{"formula": "monoclinic MgBePbGeAs4", "sg": "C2, no. 5", "xc": "evGW0@r²SCAN", "remark": "doubtful", "calculated energy band gap [eV]": 0.46}
{"formula": "orthorhombic VBr2I", "sg": "Ama2, no. 40", "case": "90° spiral spin structure", "xc": "rev-vdW-DF2", "calculated energy band gap [eV]": 0.00}
{"formula": "B1 YN", "case": "-0.5% biaxial strain parallel to (111)", "xc": "evGW0@r²SCAN", "calculated energy band gap [eV]": 0.86, "expt.": "unstrained YN (Fm-3m): band gap 1.5 eV"}
{"formula": "NbP", "sg": "I41md", "xc": "PBEsol0", "calculated energy band gap [eV]": 0.00, "expt.": "band gap 0 eV (a metal, no gap)"}
{"formula": "RbCrSe2O8", "sg": "P-3", "xc": "hybrid DFT (HSE06)", "calculated energy band gap [eV]": 4.79}
{"formula": "trigonal MgGeZn4O6", "sg": "P3, no. 143", "xc": "hybrid DFT (HSE06)", "calculated energy band gap [eV]": 2.75}
{"formula": "hexagonal ScPO4", "sg": "P6_222, no. 180", "xc": "LAK", "calculated energy band gap [eV]": 5.25, "expt.": "ScPO4 (I41/amd): optical gap 7.5 eV (powder, exciton peak in VUV luminescence excitation spectrum)"}
{"formula": "tetragonal Sr2Sc2O5", "sg": "P4/mmm, no. 123", "case": "-0.75% biaxial strain parallel to (100)", "xc": "DFT (PBEsol)", "calculated energy band gap [eV]": 2.07}